Computed values

DFT (PBEsol) run on Sr₄Cu₃NiGe₂Si₂ (Fmm2, no. 42) finished: volume = 21 Å^3/atom
SevenNet-0 (machine-learned potential) run on CaGaBSnO₆ (R3, no. 146) finished: volume = 13 Å^3/atom
MACE-MPA-0 (machine-learned potential) run on Cu₂ZnIn₂Se₂S₃ (Cm, no. 8) finished: volume = 23 Å^3/atom
DFT (PBEsol) run on TiSi2C3 (P3m1) finished: volume = 11 Å^3/atom
PET-OMat-S (machine-learned potential) run on Ti₂CoCu (Fm-3m, no. 225) finished: volume = 14 Å^3/atom
DFT (PBEsol) run on MgMo₄Ir₅ (P4/mmm, no. 123) finished: volume = 15 Å^3/atom
MACE-MPA-0 (machine-learned potential) run on Ca₃CuN₂O (P4/mmm, no. 123) finished: volume = 15 Å^3/atom
DFT (r2SCAN) run on Cu₂ZnO₃ (Pmmn, no. 59) finished: volume = 10 Å^3/atom
DFT (r2SCAN) run on Zr6RuInSi (P-6) finished: volume = 21 Å^3/atom
DFT (PBEsol) run on Hf₂Zr₂PtCu (Pm, no. 6) finished: volume = 19 Å^3/atom
hybrid DFT (HSE06) run on Cd5SSe4 (I-4m2) finished: volume = 28 Å^3/atom
DFT (PBEsol) run on Mo₃WPt₄ (Fmm2, no. 42) finished: volume = 15 Å^3/atom
PET-MAD-S 1.6 (machine-learned potential) run on Sc₈Te₇Se₅ (Pm, no. 6) finished: volume = 25 Å^3/atom
MACE-MPA-0 (machine-learned potential) run on SrIr₂O₆ (P-31m, no. 162) finished: volume = 15 Å^3/atom
DFT (r2SCAN) run on Al₃In₂P₂Sb₃ (Imm2, no. 44) finished: volume = 28 Å^3/atom
PET-MAD-S 1.6 (machine-learned potential) run on TaW₆ (R-3, no. 148) finished: volume = 16 Å^3/atom
DFT (r2SCAN) run on RbLiMoO₄ (P6₃, no. 173) finished: volume = 18 Å^3/atom
DFT (r2SCAN) run on ScTi₂Zn₆ (P6/mmm, no. 191) finished: volume = 16 Å^3/atom
DFT (PBEsol) run on Sc3RhCu2Al3 (P-62m) finished: volume = 17 Å^3/atom
hybrid DFT (HSE06) run on Mg₂CdZnO₄ (P3m1, no. 156) finished: volume = 13 Å^3/atom
MACE-MPA-0 (machine-learned potential) run on TiMoN (I4₁md, no. 109) finished: volume = 12 Å^3/atom
DFT (PBEsol) run on Ni3Fe2Co (P1) finished: volume = 11 Å^3/atom
DFT (PBEsol) run on YTaO₄ (I4₁md, no. 109) finished: volume = 13 Å^3/atom; vs experimental value: YTaO4 (P2/c): volume 12.21 Å³/atom (diffraction)
MACE-MPA-0+D3(BJ) (machine-learned potential) run on O3-NiO₂ finished: volume = 10 Å^3/atom
DFT (r2SCAN) run on Au₁₂In₃Sb (Fmm2, no. 42) finished: volume = 19 Å^3/atom
DFT (r2SCAN) run on TaAu2Cu (P4mm) finished: volume = 16 Å^3/atom
DFT (PBEsol) run on Ca₄Mn₅CuNi₂As₈ (Fmm2, no. 42) finished: volume = 17 Å^3/atom
DFT (PBEsol) run on Ba₃Ga₄Si₂ (C2/m, no. 12) finished: volume = 27 Å^3/atom
MACE-MPA-0 (machine-learned potential) run on TlAuI₆ (C2/m, no. 12) finished: volume = 47 Å^3/atom
DFT (r2SCAN) run on Os₂SiGe (P2₁, no. 4) finished: volume = 14 Å^3/atom
DFT (r2SCAN) run on WAlO₄ (Cmmm, no. 65) finished: volume = 10 Å^3/atom; vs experimental value: WAlO4 (C2/m): volume 9.78 Å³/atom (diffraction)
DFT (PBEsol) run on Nb8RuIr3Co12 (R-3m) finished: volume = 13 Å^3/atom